Lattice constant a, by material and method

Cs2NiF6 (Fm-3m). Calculations give 9.081 Å with DFT (PBE), 8.875 Å with r2SCAN meta-GGA and 8.827 Å with DFT (PBEsol). Experiment gives 8.92 Å (cubic).

Li2S (Fm-3m). Calculations give 5.572 Å with DFT-LDA. Measurements give 5.72 Å (cF12).

La3TiSb5 (P63/mcm). Calculations give 9.605 Å with r2SCAN meta-GGA and 9.429 Å with DFT (PBEsol). Measurements give 9.532 Å (295 K, powder X-ray diffraction).

cubic perovskite CsCdBr3 (Pm-3m). Calculations give 5.484 Å with DFT (PBEsol) and 5.545 Å with r2SCAN meta-GGA. In the lab it is 5.33 Å (diffraction).

CsCl-type TmCd (Pm-3m). Calculations give 3.653 Å with optB86b-vdW, 3.696 Å with DFT (PBEsol), 3.636 Å with revPBE+D3, 3.668 Å with r2SCAN meta-GGA, 3.686 Å with PBE0, 3.69 Å with HSE06 hybrid DFT, 3.697 Å with DFT (PBE) and 3.634 Å with DFT-LDA. Experiment gives 3.663 Å (CsCl type, 298 K), 3.66 Å and 3.645 Å (diffraction).

ThFe4P12 (Im-3). Calculations give 7.781 Å with r2SCAN meta-GGA and 7.723 Å with DFT (PBEsol). Measurements give 7.8 Å (filled skutterudite).

Mg3Ni2Ga (Fd-3m). Calculations give 11.41 Å with r2SCAN meta-GGA and 11.49 Å with DFT (PBE). Measurements give 11.489 Å (293 K, diffraction).

TlSe-type TlInTe2. Calculations give 8.26 Å with DFT-LDA and 8.404 Å with DFT (PBEsol). In the lab it is 8.494 Å and 8.48 Å (tetragonal TlSe-type (B37), powder, X-ray diffraction).